PET-MAD corrected by r2SCAN, by classical dynamics predicts that rhombohedral Cu₅SeS₃ in R3m (element: Cu, temperature: 600, vacancies: 0) has a log tracer diffusion coefficient of Cu (or its upper limit) at 600 K in the perfect crystal of -5.75 log₁₀ of cm²/s and an activation energy of Cu's diffusion in the perfect crystal, in dynamics under a potential corrected by DFT of 0.27 eV.
HSE06 gives In7Te10 in R32 a computed least direct gap of 1.73 eV.
r2SCAN+rVV10 gives skutterudite iridium triantimonide a density of 9.22 g/cm³, an energy above competing phases of -64 meV/atom and a cohesive energy of 4.38 eV/atom. In the lab, IrSb3 (Im-3) shows a density of 9.35 g/cm³ (skutterudite, 298 K, X-ray density).
r2SCAN predicts that a (1 0 5)-oriented surface of tetragonal Ta₂NbOs₂ in I4/mmm has a surface energy of 2.34 J/m².
r2SCAN gives rhombohedral Ti₁₀Hg₇N₆ in R3m a magnetic moment of 0.00 μB per atom.
r2SCAN gives a (1 1 0)-oriented surface of tetragonal BaGeAs₂ in I4̄2d a surface energy of 0.43 J/m².
r2SCAN+rVV10 predicts that monoclinic LiTlBa₂Mg₄W₂O₈(PO₄)₄ in C2/m has a magnetic moment of 0.00 μB per atom.
r2SCAN gives a (101̄0)-oriented surface of hexagonal Cr₃Nb₉S₁₆ in P6̄ (remark: on the CrNb side of (10−10), next to Nb) a barrier to splitting adsorbed CH4 in r2SCAN of 0.58 eV, a barrier to splitting gaseous CH4 in r2SCAN of 0.26 eV and a transition-state energy for splitting CH4 in r2SCAN of 0.26 eV.
r2SCAN+rVV10 gives monoclinic Ag₂CdSnSe₂S₂ in P2/m a magnetic moment of 0.00 μB per atom.
PET-MAD, by classical dynamics predicts that cubic Ni₄GaSi₇ in P4̄3m (temperature: 1200) has a mean linear thermal expansion from 300 K to 1200 K in dynamics under a universal potential of 14.4 10⁻⁶/K.
r2SCAN gives rhombohedral Sc₂ZrWRu₄ in R3̄m a shear modulus of 99 GPa and a Young's modulus of 255 GPa.
r2SCAN+rVV10 gives Sr2TaO4 in I4/mmm a formation energy of -3.12 eV per atom.
r2SCAN+U+rVV10 predicts that CoAl2O4 in Fd-3m has a bulk modulus of 215 GPa.
r2SCAN predicts that LiMg3Mn3Ti7N14 in P1 has a volume of 9.7 Å³ per atom.
r2SCAN gives the (01-11) surface of NiAuIn3 in P3m1 (slab: large) an adsorption energy of H by r2SCAN of -0.13 eV, an adsorption energy of CO by r2SCAN of -1.64 eV and an adsorption energy of H less that of CO by r2SCAN of 1.51 eV.
r2SCAN predicts that cubic Ag₄Ir₆O₁₉ in I23 has a volume of 13.2 Å³ per atom.
r2SCAN+rVV10 gives NdNiBN in P4/nmm a formation energy of -1.11 eV per atom.
r2SCAN gives rhombohedral Co₄AlGe₃ in R3 a magnetic moment of 0.38 μB per atom.
HSE06 predicts that trigonal Ba₃TiO₅ in P3₁21 has a formation energy of -2.92 eV per atom.
r2SCAN gives trigonal MgSnO₃ (magnesium metastannate) in P3̄1c a computed least direct gap of 3.17 eV.
r2SCAN+rVV10 gives triclinic ordered MgSn₀.₅Si₀.₅P₂ in P1 a magnetic moment of 0.00 μB per atom.
r2SCAN gives a (1 1 2)-oriented surface of tetragonal MgCuGe in P4/nmm a surface energy of 1.07 J/m².
r2SCAN+rVV10 gives triclinic Hf₂Si₂Te₃S₄ in P1̄ a density of 4.97 g/cm³, an energy above competing phases of 40 meV/atom and a cohesive energy of 4.88 eV/atom.
r2SCANh predicts that Zn20Al19Sb3As20S18 in Cm has a magnetic moment of 0.00 μB per atom.
HSE06 predicts that orthorhombic CdBe₃Se₄ in Pmn2₁ has a computed band gap of 3.59 eV.
HSE06 predicts that orthorhombic BeGeN₂ in Pna2₁ has a computed band gap of 5.03 eV. Experimentally, BeGeN2 (Pmc21) has a band gap of 4.9 eV (powder, diffuse reflectance).
r2SCAN gives orthorhombic SrBeF₄ (strontium fluoroberyllate) in Cmcm a volume of 13.8 Å³ per atom.
HSE06 predicts that orthorhombic ZnIn₂SnN₄ in Pmn2₁ has a computed least direct gap of 1.02 eV and a computed band gap with spin-orbit coupling of 1.02 eV.
r2SCAN+rVV10 predicts that orthorhombic KNaTe in Pnma has a magnetic moment of 0.00 μB per atom.
r2SCAN+rVV10 predicts that a (1 1 0)-oriented surface of orthorhombic BaPtSe₂ in Cmcm has an ionization energy of 3.03 eV.
r2SCAN gives NiCoTe4 in P2/m a largest atomic moment of 0.95 μB, a magnetisation of 0.05 T, a size of the spin polarisation at Fermi level of 24 % and a lead of parallel spins over the best other order of 6 meV per magnetic atom.
r2SCAN predicts that a (1 0 0)-oriented surface of monoclinic GdTi₄C₂O₄ in P2/c has a surface energy of 1.46 J/m².